Crystal, Symmetry, System, Functional, Result, experimental value
HfMoNi₆, "P6̄m2, hexagonal", -, DFT (r2SCAN), ΔHf -0.24 eV atom⁻¹, -
CaYMg₆, "P4/mmm, tetragonal", -, DFT (r2SCAN), magnetic moment 0.00 Bohr magnetons per atom, -
MgZn2-type HfAl₂, -, -, DFT (r2SCAN), ΔE_H* (r2SCAN) -0.71 eV; ΔE_N* (r2SCAN) -2.08 eV, -
Ba2Ca(BO3)2, C2/m, -, "PBEsol ΔSCF, scaled to measurement", lowest Ce³⁺ 4f–5d absorption energy 3.13 eV; Ce³⁺ 5d → 4f emission band position 2.69 eV, -
beta-Ge3N4, P63/m, (12-30) surface, DFT (r2SCAN), surface formation energy 2.02 J/m2, -
HfZr₄C₅, "I4/mmm, tetragonal", -, DFT (PBEsol), incompressibility 239 GPa, -
Zr₅Se₂S₄, "C2/m, monoclinic", (131) surface plane, DFT (r2SCAN), surface formation energy 0.58 J/m2, -
magnesium aluminium oxide spinel, "Fd3̄m, cubic", -, r2SCAN+rVV10, incompressibility 203 GPa, "bulk modulus 197.9 GPa (spinel, 298 K, adiabatic, from single-crystal constants)"
NbGe, "Immm, orthorhombic", -, DFT (r2SCAN), density 7.78 g/cm³; energy relative to competing phases 105 meV per atom; atomisation energy per atom 5.51 eV atom⁻¹; DOS at EF 0.24 per eV per atom, -
LaIrCu, "Pnma, orthorhombic", -, DFT (r2SCAN), incompressibility 109 GPa, -
B1 calcium monotelluride, -, -, DFT (r2SCAN), ΔHf -1.93 eV atom⁻¹, "formation enthalpy -263.6 kJ/mol (B1, 298.15 K)"
VSe7F48, R-3, -, HSE06+D3, ΔHf -1.75 eV atom⁻¹, -
Ti₃SnO₈, "Immm, orthorhombic", Al_Ti center, "the study of a defect (r2SCAN, against HSE06's band edges)", dopant formation energy at mid-gap 0.10 eV, -
GeAs₂ (germanium diarsenide), "Pbam, orthorhombic", -, HSE06+D3, cell volume per atom 22.1 Å³/atom, -
CuCd₂AlS₄, "Cm, monoclinic", -, hybrid DFT (HSE06), ΔHf -0.81 eV atom⁻¹, -
Rb₂AgTaS₄, "Fddd, orthorhombic", -, DFT (r2SCAN), electronic contribution to the dielectric constant from r2SCAN 3.70, -